{"formula": "ordered Hf0.25Zr0.75Si", "sg": "Pmmm, No. 47", "xc": "GGA-PBEsol", "average DOS within approximately ±0.2 eV of the Fermi level [states/eV per atom]": 0.453}
{"formula": "LaLuO3 (lanthanum lutetium oxide)", "sg": "P3m1, No. 156", "case": "(0001) plane strained biaxially by +0.75%", "xc": "PW91", "calculated smallest valence-to-conduction band gap at the same k-point [eV]": 4.308, "experiment": "LaLuO3 (Pnma): optical gap = 5.6 eV (at an unstated temperature, on a single crystal)"}
{"formula": "Al3B5N8", "sg": "P3m1, No. 156", "case": "at 3 GPa", "xc": "rVV10", "average DOS within approximately ±0.4 eV of the Fermi level [states/eV per atom]": 0.176}
{"formula": "InS (indium monosulfide)", "case": "two-dimensional crystal", "xc": "r²SCAN", "CBM depth below vacuum [eV]": 4.52}